Computed values

ZrNbNi2 (Pm) by LDA → DOS within ~0.2 eV of E_F 1.097 states/eV per atom, Fermi velocity averaged over the Fermi surface 1.898 10⁵ m/s
Ta2VMoP4 (Pm), [010] axis strained by +2%, remaining dimensions unchanged by PBE → DOS within ~0.2 eV of E_F 0.407 states/eV per atom, E(ε) − E(0) 4.409 meV per atom, uniaxial stress (+ tensile, − compressive) 4.568 GPa
Ti3Ru2Al3 (Pmm2) by PBE → DOS within ~0.2 eV of E_F 0.811 states/eV per atom, spin polarization around the Fermi energy -2.95 %, maximum atom-resolved spin moment 0.243 μB
PbSiCSn (Pmm2), same cell size and shape as GeSiCSn by PBE (remark: doubtful) → DOS within ~0.2 eV of E_F 0.269 states/eV per atom, Fermi velocity averaged over the Fermi surface 8.273 10⁵ m/s
CdCoS2 (R3m) by optB88-vdW → DOS within ~0.2 eV of E_F 0.580 states/eV per atom, Fermi velocity averaged over the Fermi surface 2.543 10⁵ m/s, spin polarization around the Fermi energy -19.23 %, maximum atom-resolved spin moment 1.797 μB
PdTe2 (P-3m1), +1% uniaxial deformation along [1-100] by r2SCAN → DOS within ~0.2 eV of E_F 0.463 states/eV per atom, E(ε) − E(0) 0.682 meV per atom, uniaxial stress (+ tensile, − compressive) 0.840 GPa
Rh2CoPtAl4 (Cmmm) by r2SCAN → DOS within ~0.2 eV of E_F 0.267 states/eV per atom, spin polarization around the Fermi energy 40.77 %, maximum atom-resolved spin moment 1.211 μB
TaW5 (Cmmm) by PBE → DOS within ~0.2 eV of E_F 0.387 states/eV per atom
AlTaS4 (Cmmm), +2% uniaxial strain along [100], other dimensions held by PBEsol → DOS within ~0.2 eV of E_F 0.167 states/eV per atom, E(ε) − E(0) 5.810 meV per atom, uniaxial stress (+ tensile, − compressive) 4.939 GPa
NbMoSe4 (Cm) by GFN1-xTB (tight binding) → DOS within ~0.2 eV of E_F 0.715 states/eV per atom
TaC (P6_3/mmc) by RPBE → DOS within ~0.2 eV of E_F 0.435 states/eV per atom
Hf2W2NbN5 (Cm) by WC → DOS within ~0.2 eV of E_F 0.300 states/eV per atom
cubic BaPbO3 (Pm-3m) by PW91 (remark: doubtful) → DOS within ~0.2 eV of E_F 0.117 states/eV per atom
InGaNAs (P3m1), +1.6% (0001) biaxial strain by PBE+D3 → DOS within ~0.2 eV of E_F 0.299 states/eV per atom, Fermi velocity averaged over the Fermi surface 4.036 10⁵ m/s
SrRuO3 (I4/mcm), +3.6% uniaxial deformation along [100] by PBEsol → DOS within ~0.2 eV of E_F 0.621 states/eV per atom, spin polarization around the Fermi energy -18.33 %, maximum atom-resolved spin moment 1.017 μB, E(ε) − E(0) 8.604 meV per atom, uniaxial stress (+ tensile, − compressive) 6.373 GPa; vs measured: unstrained SrRuO3 (Pnma): ordered moment = 1.4 μB (for Ru, neutron powder diffraction)
GaSn3 (Fm-3m), at 3 GPa by TPSS → DOS within ~0.2 eV of E_F 0.567 states/eV per atom